DFT results

Task: estimate the r²SCAN result for cubic CuAlS$_2$ [F-43m].
Answer: cell volume per atom 18.5 A^3/atom
In the lab, CuAlS2 (I-42d) shows a volume of 18.38 Å³/atom (diffraction).

Q: What does PBEsol give for orthorhombic CsAcMgTe$_3$ [Cmcm]?
A: The cell volume per atom is 41.1 A^3/atom.

Q: What does r²SCAN give for tetragonal Cu$_2$CoMnS$_4$ [I-42m]?
A: The cell volume per atom is 18.0 A^3/atom.

Task: estimate the r²SCAN result for rorisite (CaClF) [P4/nmm].
Answer: cell volume per atom 17.1 A^3/atom
In experiments on it, the volume is 17.23 Å³/atom (diffraction).

Task: estimate the r²SCAN result for monoclinic ThNi$_2$B$_2$ [C2/c].
Answer: cell volume per atom 12.8 A^3/atom

Q: What does HSEsol give for rhombohedral ordered Cs$_{0.8}$Rb$_{0.2}$Br [R-3m]?
A: The cell volume per atom is 45.4 A^3/atom.

Q: What does r²SCAN give for hexagonal LaCu$_4$Zn [P-6m2]?
A: The cell volume per atom is 16.0 A^3/atom.

Task: estimate the r²SCAN result for hexagonal Ni$_2$Ge [P-62m].
Answer: cell volume per atom 11.7 A^3/atom

Q: What does r²SCAN give for IrIn3 [P42/mnm]?
A: The cell volume per atom is 22.5 A^3/atom.

Task: estimate the PBE result for cubic ZrW$_{15}$ [Pm-3m] (spin-unpolarized).
Answer: cell volume per atom 16.4 A^3/atom

Task: estimate the rev-vdW-DF2 result for orthorhombic CsSr$_3$PtI$_5$ [Pmmm].
Answer: cell volume per atom 44.6 A^3/atom

Task: estimate the r²SCAN result for orthorhombic Sc$_2$Ni$_3$Si$_5$ [Ibam].
Answer: cell volume per atom 13.9 A^3/atom

Task: estimate the r²SCAN result for hexagonal GdHg$_6$In [P6$_3$/mmc].
Answer: cell volume per atom 25.1 A^3/atom

Q: What does HSE06 give for SrCrSb [P4/nmm]?
A: The cell volume per atom is 27.9 A^3/atom.

Task: estimate the r2SCAN+U result for orthorhombic CoPtO$_3$ [Fddd].
Answer: cell volume per atom 11.4 A^3/atom

Task: estimate the r²SCAN result for PaRh2Ga [Fm-3m].
Answer: cell volume per atom 17.6 A^3/atom

Q: What does r²SCAN give for orthorhombic Sr$_2$CoO$_4$ [Ama2]?
A: The cell volume per atom is 15.5 A^3/atom.

Q: What does r2SCAN+rVV10 give for triclinic BaZnSn$_2$S$_6$ [P1]?
A: The cell volume per atom is 25.1 A^3/atom.

Task: estimate the r2SCAN+D4 result for triclinic (C$_2$H$_7$N)(C$_2$N$_2$S$_4$) [P1].
Answer: cell volume per atom 14.2 A^3/atom

Q: What does HSE06 give for monoclinic Li$_2$WO$_4$ [P2$_1$/c]?
A: The cell volume per atom is 13.8 A^3/atom.
When Li2WO4 (C2/c) is measured, the volume is 10.36 Å³/atom (diffraction).

Task: estimate the PBE result for hexagonal La$_3$MnBi$_5$ [P6$_3$/mcm].
Answer: cell volume per atom 30.3 A^3/atom
In the lab, it shows a volume of 29.46 Å³/atom (193 K, diffraction).

Task: estimate the r2SCAN+rVV10 result for hexagonal BaZr(BO$_3$)$_2$ [P6$_3$/m].
Answer: cell volume per atom 13.0 A^3/atom
In the lab, BaZr(BO3)2 (R3c) shows a volume of 13.07 Å³/atom (diffraction).

Q: What does HSE06 give for rhombohedral BeB$_2$O$_4$ [R-3]?
A: The cell volume per atom is 7.0 A^3/atom.

Task: estimate the PBE result for Ta5BAs3 [P63/mcm].
Answer: cell volume per atom 15.6 A^3/atom

Task: estimate the r²SCAN result for MnVO4 [P2/c].
Answer: cell volume per atom 9.4 A^3/atom

Q: What does r2SCAN+U give for Ni2TeO6 [P312]?
A: The cell volume per atom is 12.1 A^3/atom.

Task: estimate the r²SCAN result for rhombohedral K$_2$Au$_3$ [R-3m].
Answer: cell volume per atom 27.3 A^3/atom
Measurements on K2Au3 (Immm) find a volume of 27.04 Å³/atom (diffraction).

Task: estimate the PBE result for tetragonal UCoIr$_5$Zn [P4/mmm].
Answer: cell volume per atom 15.2 A^3/atom

Task: estimate the PBE result for tetragonal ScNiC$_2$ [P4/nmm].
Answer: cell volume per atom 10.3 A^3/atom

Q: What does r2SCAN+rVV10 give for orthorhombic Gd(OH)$_3$ [Cmcm]?
A: The cell volume per atom is 9.7 A^3/atom.
Experimentally, Gd(OH)3 (P63/m) has a volume of 9.00 Å³/atom (diffraction).

Q: What does r²SCAN give for FeSe [P4/nmm]?
A: The cell volume per atom is 22.3 A^3/atom.
Measurements on FeSe (P4/nmm) find a volume of 19.65 Å³/atom (293 K, diffraction).

Task: estimate the PBE result for cubic ScZrRuAl [F-43m].
Answer: cell volume per atom 18.2 A^3/atom